Simulation summary

- Fe3CsO4 in P-42c: r²SCAN+U ΔHf -1.48 eV per atom
- Os3Y2B5 in C2: PBE ΔHf -0.50 eV per atom
- ScNi in Pnma: r2SCAN ΔHf -0.45 eV per atom; vs experimental value: ScNi (Pm-3m): formation enthalpy = -89.4 kJ/mol (powder, direct synthesis calorimetry)
- ThNF in P63mc: HSE06 ΔHf -2.94 eV per atom